First-principles data

- orthorhombic Cu3AsS4: DFT-HSE06 calculated direct band gap 0.683 eV [experimental value: smallest direct gap 1.44 eV (optical and photocurrent spectra)]
- Zr3Ge3N8 in R3: MACE-MPA-0 (machine-learned potential) ΔEf -0.59 eV atom⁻¹
- hexagonal nickel selenide in P63/mmc, No. 194, P = 5 GPa: DFT-PBEsol (remark: without LO-TO splitting) ω_max(Γ) 253 cm⁻¹
- InLi3H8N4 in I-4, No. 82: vdW-DF-C09 CBM effective mass 1.13 m0
- K2TaNbO6 in R3m, No. 160, -0.75% equibiaxial strain in (0001): DFT-PBE average volume per atom 13.0 Å³ per atom
- TaNbVSi6 in P2: DFT-r2SCAN (remark: doubtful: it includes the strain energy of another functional's geometry) ΔEf -0.46 eV atom⁻¹
- MgSiO3 in C2/m: MACE-MPA-0 (machine-learned potential) average volume per atom 9.4 Å³ per atom [experimental value: MgSiO3 (Pbca): volume 10.43 Å³/atom (diffraction)]
- HfZrN2 in P-6m2, No. 187: DFT-PBEsol ΔEf -1.87 eV atom⁻¹
- NbCrCN in P3m1, No. 156: MACE-MPA-0 (machine-learned potential) ΔEf -0.36 eV atom⁻¹
- Zn3S2Se in P3m1, +2% biaxial strain in the (0001) plane, other dimensions held: DFT-PBEsol calculated energy gap 1.34 eV
- Al2AsSb in P-4m2, No. 115, [100] axis strained uniaxially by -3%: DFT-PBEsol average volume per atom 25.5 Å³ per atom
- RuCuAl12 in Amm2, No. 38, P = 10 GPa: DFT-r2SCAN near-Fermi-level density of states (DOS, window half-width ≈ 0.4 eV) 0.361 states/eV per atom
- Ca2H2ClBr in P4mm, No. 99, -3% (001) biaxial strain, out-of-plane dimension fixed: DFT-PBE calculated energy gap 3.88 eV
- hcp cadmium, +1% equibiaxial strain in (0001): DFT-PBE (remark: doubtful) unit-cell parameter c 5.625 Å, longest Cd bond length in the first coordination shell 3.323 Å, εzz (z normal to the (0001) plane) -1.187 % [experimental value: unstrained Cd (hexagonal, P63/mmc): a = 2.98, c = 5.62 Å]
- GeNbCSn in Pmm2, No. 25: r²SCAN+rVV10 near-Fermi-level density of states (DOS, window half-width ≈ 0.2 eV) 0.534 states/eV per atom, Fermi velocity averaged over the Fermi surface 4.624 10⁵ m/s
- MnPtAlSn in F-43m, No. 216, in the MnNiAlSn lattice: DFT-PBE total magnetic moment per atom 0.86 μB per atom
- YScInN3 in Imm2, No. 44: DFT-PBEsol calculated direct band gap 1.452 eV
- RuCoNiSi6 in Imm2, No. 44: PW91 (remark: doubtful: it includes the strain energy of another functional's geometry) ΔEf -0.36 eV atom⁻¹
- CaGa2P2 in P63/mmc, No. 194: DFT-r2SCAN average volume per atom 21.0 Å³ per atom
- CdFeO2 in P4/mmm, No. 123: DFT-PBEsol (remark: doubtful) unit-cell parameter c 3.096 Å
- InGa2N2Sb in Imm2, No. 44: DFT-r2SCAN near-Fermi-level density of states (DOS, window half-width ≈ 0.2 eV) 0.161 states/eV per atom
- ReSSe in P63mc, No. 186: PBE+D3(BJ) lowest optical-branch frequency at the BZ center (negative for an imaginary mode) 24.78 cm⁻¹
- MgCdZn2O4 in P-42m, No. 111: DFT-PBEsol CBM effective mass 0.16 m0
- SnO, sheet: HSE06@PBE calculated energy gap 3.92 eV